Simulation summary

* ScInO3 (R-3): r2SCAN meta-GGA effective mass of electrons 0.45 m₀
* Cd5S3Se2 (R3m): DFT (PBEsol) harmonic mean of the directional hole effective masses 0.247 m₀
* LiCuS (F-43m): r2SCAN+D3(BJ) (remark: without LO-TO splitting) highest phonon wavenumber at q = 0 (without LO–TO splitting) 397 1/cm
* orthorhombic Gd2Ir3Si5 (Ibam, #72): PBE+U largest atomic spin magnetic moment 6.900 μB
* alpha-tin selenide, applied [001]–[100] shear of +1.5%: rev-vdW-DF2 mean nearest-neighbour (NN) spacing 2.780 angstrom, shortest Se–X distance (X in the first shell) 2.778 angstrom, d_max from Se to its first coordination shell 2.827 angstrom
* rhombohedral ordered Sc0.75In0.25N (R-3m, #166), +1.5% strain applied along the [1-100] axis: DFT (PBE) average lateral strain -0.301 %
* monoclinic InAlNSb (Cm, #8): PET-MAD-S 1.6 (machine-learned potential) frequency of the lowest Γ-point optical mode (negative values denote imaginary frequencies) 30.63 1/cm
* trigonal Rb2AgI3 (P-3m1, #164): MACE-MPA-0 (machine-learned potential) formation energy from the elements -1.15 eV per atom
* tetragonal ordered Cd0.5Zn0.5S (P-4m2, #115): DFT-LDA (remark: without LO-TO splitting) highest phonon wavenumber at q = 0 (without LO–TO splitting) 317 1/cm
* CdHgSSe (R3m), -3% biaxial strain in the (0001) plane, other dimensions held: SCAN (remark: doubtful: the gap is so narrow that the bands may be crossed or inverted) theoretical VBM–CBM gap 0.11 eV
* tetragonal distrontium rhodate (I4/mmm, #139), 5 GPa: DFT (PBEsol) ΔV/V_0 -3.232 %
* monoclinic GeSi2N4 (P21/m, #11): revPBE theoretical VBM–CBM gap 3.53 eV
* tetragonal BaAg2Se2 (I4/mmm, #139), ε_biax = -2% in the (001) plane: DFT (PBE) volume per atom 24.9 A^3/atom
* monoclinic Y2HfTiO7 (Cm, #8), 2.5 GPa: DFT (PBE) theoretical minimum direct band gap 2.764 eV
* half-Heusler MgCuSb (F-43m): r2SCAN meta-GGA volume per atom 19.7 A^3/atom [experiment: volume 19.55 Å³/atom (diffraction)]
* hexagonal Pd2Cd (P63/mmc, #194): DFT (PBEsol) (remark: doubtful: it includes the strain energy of another functional's geometry) formation energy from the elements -0.12 eV per atom
* hexagonal Y2NiSi3 (P-6m2, #187): DFT (PBEsol) ρ_calc 4.938 g/cc, mean nearest-neighbour (NN) spacing 2.525 angstrom, a 3.969 angstrom, lattice parameter c 7.907 angstrom, mean distance d_avg of the 12 nearest atoms from the Y site 3.026 angstrom
* zincblende boron phosphide, ε_biax = -4.5% in the (111) plane: GFN1-xTB (tight binding) volume per atom 11.1 A^3/atom [experiment: unstrained BP (F-43m): volume 11.68 Å³/atom (diffraction)]
* TiNiGe2 (Pmn21), -2.25% uniaxial strain along [100]: DFT (PBEsol) mean density of states in a window of roughly ±0.2 eV centred on E_F 0.436 states/eV per atom, ΔE vs. the undeformed cell 3.712 meV per atom, applied uniaxial stress (σ > 0 for tension) -3.437 GPa
* cubic aluminum arsenide (F-43m, #216), keeping the AlP lattice: DFT-LDA static k value 10.6 [experiment: unstrained AlAs (F-43m): static permittivity 10.06 (300 K)]
* Ba2CuS3 (P-6), on the lattice of Ba2CuSe3: PW91 theoretical VBM–CBM gap 0.00 eV
* Cu4SbAs (P4mm): PET-MAD-S 1.6 (machine-learned potential) incompressibility 105 GPa
* AuCu3-type Pd3Mg: DFT (PBE) Voigt-Reuss-Hill Poisson ratio ν_VRH 0.362, longitudinal sound speed in the polycrystalline material 4.476 km s⁻¹, polycrystalline shear wave velocity 2.079 km s⁻¹, Debye temperature from elastic constants 278.9 K
* rhombohedral ordered InSe0.5S0.5 (R3m, #160): PET-OMAD-S+D3(BJ) (machine-learned potential) (remark: without LO-TO splitting) highest phonon wavenumber at q = 0 (without LO–TO splitting) 275 1/cm